Computed values

PET-OMat-S+D3(BJ) (machine-learned potential) run on AlInP₂ [P3m1], at 2 GPa finished: wavenumber of the lowest-lying optical phonon at the Brillouin zone centre (negative if imaginary) = 65.47 cm-1, mean κ_lat (T = 300 K) = 32.13 W/m·K, lattice thermal conductivity perpendicular to the c axis at 300 K = 35.74 W/m·K, c-axis κ_lat at 300 K = 24.90 W/m·K, Tr(κL)/3 at 300 K with zero isotopic mass variance = 32.22 W/m·K
DFT (r2SCAN) run on Ti₃ZrHf₂N₆ [C2/m], -1.6% [100] uniaxial strain finished: volume = 10.6 Å³ per atom
G0W0+BSE run on 6H-silicon carbide [P6₃mc], +2.4% biaxial strain parallel to (0001), zero out-of-plane strain finished: n(589 nm) with excitonic effects = 2.644; vs experiment: unstrained SiC (α, 6H, P63mc): refractive index = 2.67
DFT-PBEsol run on GaCoMn₄ [C2/m] (remark: doubtful) finished: magnetization M = 0.44 μ_B/atom
DFT (r2SCAN) run on TiW₂SiC₄ [P3m1] finished: formation energy per atom = 0.12 eV atom⁻¹
DD-RSH-CAM run on AlGa₃P₂As₂ [Fmm2], under +1.8% shear between [010] and [001] finished: calculated electronic band gap = 1.95 eV
HISS run on Al₂In₄NP₅ [Pm] finished: volume = 21.6 Å³ per atom
DFT (r2SCAN) run on Ba₆S₅Te [C2/m], under +6.75% shear between [001] and [010] finished: mean nearest-neighbour distance = 3.156 Å, shortest center-to-vertex distance in the S coordination polyhedron = 3.101 Å, distance from sulfur to the furthest atom in its first coordination sphere = 3.366 Å
DSH run on ZnCdS₂ [P4̄m2], +1.6% strain along the [001] axis, no transverse cell relaxation finished: calculated electronic band gap = 2.88 eV
GLLB-SC run on alpha-SnS [Pnma] finished: calculated electronic band gap = 1.65 eV; vs experiment: band gap = 1.16 eV (orthorhombic (GeS-type, Pnma), single crystal, 20 K, x-polarised optical absorption)
vdW-DF-C09 run on CaSrSb [I4/mmm] (remark: without LO-TO splitting) finished: top zone-centre optical mode = 217 cm-1
HSE06+D3(BJ) run on SiSe₂F₅ [C2/m] finished: volume = 15.7 Å³ per atom
DFT (LDA) run on CaCd2As2 [P-3m1] finished: calculated direct band gap = 0.282 eV
DFT (r2SCAN) run on In₆Zr₃HfMg₂ [I4mm], at 3 GPa finished: volume change = -3.454 %
DFT (r2SCAN) run on AuNi₂La₃ [P4/mmm] finished: electronic density of states near the Fermi level (within about 0.2 eV) = 0.869 states/eV per atom
RPA@PBEsol run on CoFeS₂ [P4̄m2] (remark: doubtful: it includes the strain energy of another functional's geometry) finished: formation energy per atom = -0.43 eV atom⁻¹
DFT (LDA) run on CuGeP₂ [I4̄2d] finished: electronic density of states near the Fermi level (within about 0.2 eV) = 0.472 states/eV per atom
DFT (r2SCAN) run on MgHg5Se2Te4 [Cm], at 2 GPa (remark: without LO-TO splitting) finished: top zone-centre optical mode = 282 cm-1
DFT-PBEsol run on AuKC₂ [P4₂/mmc] finished: volume = 24.4 Å³ per atom
optB88-vdW run on MgZn2O3 [P3m1], +3% biaxial strain in the (0001) plane finished: energy relative to the unstrained structure = 15.30 meV atom⁻¹, half-trace of the in-plane stress tensor (compression negative) = 6.493 GPa
hybrid DFT (HSE06) run on Pd₃Mg₂Ca [P4/mmm] finished: wavenumber of the lowest-lying optical phonon at the Brillouin zone centre (negative if imaginary) = 70.98 cm-1
DFT (r2SCAN) run on ZnMg₃O₄ [P4/nmm], ε_biax = -0.75% in the (001) plane finished: volume = 9.3 Å³ per atom
MACE-MPA-0 (machine-learned potential) run on SnAg₂CdTe₄ [I4̄2m], cell parameters taken from CuAg₂SnTe₄ finished: wavenumber of the lowest-lying optical phonon at the Brillouin zone centre (negative if imaginary) = 14.68 cm-1
MACE-MPA-0 (machine-learned potential) run on InBa₂O₃Cl [P4/nmm] finished: formation energy per atom = -2.40 eV atom⁻¹